Computed values

h-BN, Zn replacing B, 1 of 24 replaced by PBEsol0 -> calculated maximum bandgap in the neighbourhood of the Fermi energy 3.854 eV, calculated HOMO-LUMO gap 0.000 eV, M_tot per cell 1 μ_B, largest atomic spin magnetic moment 0.197 μ_B; vs experiment: undoped BN (hexagonal, P63/mmc): band gap 5.9 eV (direct)
Cu₃TaS₃Te (R3m, #160), neutral O interstitial (Oᵢ), 32 atoms per supercell by DFT (r2SCAN) -> calculated maximum bandgap in the neighbourhood of the Fermi energy 1.633 eV, calculated HOMO-LUMO gap 1.633 eV
In₅GaAs₄Sb₂ (Pmm2, #25), In-site Al (Al_In) (site 1 of 5), substitution level 1/10 by hybrid DFT (HSE06) -> calculated maximum bandgap in the neighbourhood of the Fermi energy 0.285 eV, calculated HOMO-LUMO gap 0.285 eV
InGaAl2O6 (R-3), neutral Ga-on-Al antisite, 40-atom cell by hybrid DFT (HSE06) -> calculated maximum bandgap in the neighbourhood of the Fermi energy 4.892 eV, calculated HOMO-LUMO gap 4.892 eV
Sb2Se2Te (R3m), Ni substituting for Sb (next to 3 Se and 3 Te), 1 in 14 by hybrid DFT (HSE06) (remark: doubtful: the moment doesn't fit the electron count, so bands are partly filled on this k-mesh) -> calculated maximum bandgap in the neighbourhood of the Fermi energy 0.679 eV, calculated HOMO-LUMO gap 0.000 eV, M_tot per cell 1.256 μ_B, largest atomic spin magnetic moment 1.436 μ_B
Mg₆CdZnO₈ (C2/m, #12) by hybrid DFT (HSE06) -> calculated maximum bandgap in the neighbourhood of the Fermi energy 4.443 eV, calculated HOMO-LUMO gap 4.443 eV
W₂S₃Se (Imm2, #44), neutral O interstitial (Oᵢ), 24 atoms per supercell by DFT (PBEsol) -> calculated maximum bandgap in the neighbourhood of the Fermi energy 0.641 eV, calculated HOMO-LUMO gap 0.641 eV
CuBS₂ (I4̄2d, #122), B-site Al (Al_B), substitution level 1/10 by DFT (PBEsol) -> calculated maximum bandgap in the neighbourhood of the Fermi energy 1.679 eV, calculated HOMO-LUMO gap 1.679 eV; vs experiment: CuBS2 (I-42d): optical gap 3.61 eV (at an unstated temperature, by diffuse reflectance, on a powder)
Zn₅SSe₃Te (P1, #1), neutral Se vacancy (V_Se) (site 3 of 3), 30 atoms per supercell by hybrid DFT (HSE06) -> calculated maximum bandgap in the neighbourhood of the Fermi energy 2.549 eV, calculated HOMO-LUMO gap 2.549 eV
InGaS₃ (P6₁, #169) by DD-RSH-CAM -> calculated maximum bandgap in the neighbourhood of the Fermi energy 3.713 eV, calculated HOMO-LUMO gap 3.713 eV; vs experiment: band gap 2.73 eV (imaging spectroscopic ellipsometry)
wurtzite GaP, Ga-site Se (Se_Ga), dopant: Se, 12.5% by hybrid DFT (HSE06) -> calculated maximum bandgap in the neighbourhood of the Fermi energy 0.461 eV, calculated HOMO-LUMO gap 0.000 eV; vs experiment: GaP (wurtzite, P63mc): band gap 2.13 eV (nanostructure, 4 K)
Cd₆S₅Se (Cm, #8) by optB88-vdW -> calculated maximum bandgap in the neighbourhood of the Fermi energy 0.840 eV, calculated HOMO-LUMO gap 0.840 eV
Cd₃Hg₃SeTe₅ (P3m1, #156), Hg-site Zn (Zn_Hg) (next to 1 Se and 3 Te), dopant: Zn, 11.1% by HSE12s -> calculated maximum bandgap in the neighbourhood of the Fermi energy 0.460 eV, calculated HOMO-LUMO gap 0.460 eV
Al₂S₃ (C2/m, #12), neutral antisite Al on the S sublattice (Al_S) (site 3 of 3), 60 atoms per supercell by DD-RSH-CAM -> calculated maximum bandgap in the neighbourhood of the Fermi energy 1.411 eV, calculated HOMO-LUMO gap 1.411 eV, M_tot per cell 1 μ_B, largest atomic spin magnetic moment 0.168 μ_B; vs experiment: undoped Al2S3 (wurtzite): band gap 4.1 eV (298 K)
FePSe (P2₁/c, #14) by hybrid DFT (HSE06) -> calculated maximum bandgap in the neighbourhood of the Fermi energy 1.180 eV
MnAlSi (I4mm, #107), Si-site Ge (Ge_Si), substitution level 1/16 by hybrid DFT (HSE06) -> calculated maximum bandgap in the neighbourhood of the Fermi energy 1.997 eV, calculated HOMO-LUMO gap 1.997 eV
β′-LiNiPO₄, P-site Sb (Sb_P), substitution level 1/6 by DFT (PBEsol) (remark: doubtful: two programs disagree under PBEsol) -> calculated maximum bandgap in the neighbourhood of the Fermi energy 0.602 eV, calculated HOMO-LUMO gap 0.602 eV; vs experiment: undoped LiNiPO4 (Pnma): optical gap 5.1 eV (powder, main absorption edge in diffuse reflectance)
BaNiO3 (P63mc), P substituting for Ni, 25% P by hybrid DFT (HSE06) -> calculated maximum bandgap in the neighbourhood of the Fermi energy 1.486 eV, M_tot per cell 1 μ_B, largest atomic spin magnetic moment 0.999 μ_B
TiRuO3 (R-3), neutral C interstitial, 40-atom cell by DD-RSH-CAM -> calculated maximum bandgap in the neighbourhood of the Fermi energy 1.754 eV, calculated HOMO-LUMO gap 1.754 eV
Bi₃SbS₂Te₄ (P1, #1) by HSE06+D3(BJ) -> calculated maximum bandgap in the neighbourhood of the Fermi energy 0.697 eV, calculated HOMO-LUMO gap 0.697 eV
ZrMo2O8 (P-3m1) by HSE03 -> calculated maximum bandgap in the neighbourhood of the Fermi energy 4.466 eV, calculated HOMO-LUMO gap 4.466 eV
GeSiO₄ (I4̄, #82), Si-site In (In_Si), dopant: In, 20% by GW (G0W0@r2SCAN) -> calculated maximum bandgap in the neighbourhood of the Fermi energy 4.782 eV, calculated HOMO-LUMO gap 1.181 eV
SiO₂ (C2, #5), Si-site Se (Se_Si) (site 4 of 4), dopant: Se, 12.5% by DFT (r2SCAN) -> calculated maximum bandgap in the neighbourhood of the Fermi energy 4.442 eV, calculated HOMO-LUMO gap 4.442 eV; vs experiment: undoped SiO2 (phase not stated): band gap 9.0 eV (300 K)
RhAlCl6, Ni substituting for Rh in a sheet, 1 in 4 by GAM -> calculated maximum bandgap in the neighbourhood of the Fermi energy 0.939 eV, calculated HOMO-LUMO gap 0.000 eV